Calculated properties

We ran hybrid DFT (HSE06) on LaAu2ZnGa (space group No. 22) and found that its DOS within ~0.4 eV of E_F is 0.517 states/eV per atom.

We ran DFT-LDA on Mg3Ir2PtIn3 (space group No. 189) and found that its computed E_g is 0.00 eV.

We ran hybrid DFT (HSE06) on Ca2Rh3Cd (space group No. 166) (remark: without LO-TO splitting) and found that its highest phonon wavenumber at q = 0 (without LO–TO splitting) is 249 cm^-1.

When Sc2H2IBr3 (space group No. 156) is calculated with DFT-LDA, the computed E_g is 2.09 eV.

We ran r²SCAN+D3(BJ)-ATM on BaLu2O4 (space group Fd-3m) and found that its average electron effective mass is 0.41 mₑ.

We ran DFT (PBEsol) on α-GeTe (space group R3m) (+1.5% shear strain between [0001] and [1-100]) and found that its computed E_g is 0.36 eV. Experimentally, unstrained GeTe (distorted rock salt, R3m) has a band gap of 0.6 eV.

When TaAu5 (space group No. 12) (at a pressure of 12 GPa) is calculated with PET-OMAD-S (machine-learned potential), the lowest Γ-point phonon frequency excluding acoustic modes (imaginary reported as negative) is 51.70 cm^-1.

When SrAg2Te2 (space group No. 164) is calculated with MACE-MPA-0 (machine-learned potential), the volume is 30.0 Å3/atom.

When La3GeTe2 (space group No. 164) is calculated with PET-OMAD-S (machine-learned potential), the bulk elastic modulus is 54 GPa.

We ran hybrid DFT (HSE06) on Pb2ZrTiO6 (space group Cm) (-3% biaxial strain in the (010) plane) and found that its computed direct gap E_g,dir is 3.448 eV, its energy difference ΔE with respect to the unstrained lattice is 19.37 meV/atom and its mean biaxial stress (tension positive) is -7.915 GPa.

We ran DFT (r2SCAN) on AlGe2Sb (space group No. 122) (with the lattice vectors of GaGe2Sb) and found that its lowest Γ-point phonon frequency excluding acoustic modes (imaginary reported as negative) is 65.88 cm^-1.

When gamma-titanium aluminide is calculated with HSE12+SOC, the DOS within ~0.2 eV of E_F is 0.483 states/eV per atom and the Fermi-surface average of v_F is 6.074 10⁵ m/s.

When orthorhombic lanthanum gallate (space group No. 62) (+3.6% shear, axes [100] and [010]) is calculated with hybrid DFT (HSE06), the computed E_g is 5.41 eV. When unstrained LaGaO3 (orthorhombic perovskite, Pnma) is measured, the band gap is 4.4 eV.

When PtAlPb (space group No. 216) is calculated with DFT (PBEsol), the lowest Γ-point phonon frequency excluding acoustic modes (imaginary reported as negative) is 134.2 cm^-1.

When CdGa4Sb4Se (space group No. 160) is calculated with DFT-LDA (remark: doubtful: it includes the strain energy of another functional's geometry), the ΔH_f is -0.19 eV atom⁻¹.

When RbOsF6 (space group No. 166) is calculated with hybrid DFT (HSE06) (remark: doubtful), the average electron effective mass is 6.02 mₑ.